First-principles data

| Formula | Space group | Case | Theory | Result | measured |
|---|---|---|---|---|---|
| LuInB2O6 | R-3 | - | DFT (r2SCAN) | calculated Eg (direct) 4.946 eV | - |
| rock-salt PbTe | - | +2.25% uniaxial strain along [110] | WC | volume 34.1 Å^3/atom | unstrained PbTe (Fm-3m): volume = 33.60 Å³/atom (diffraction) |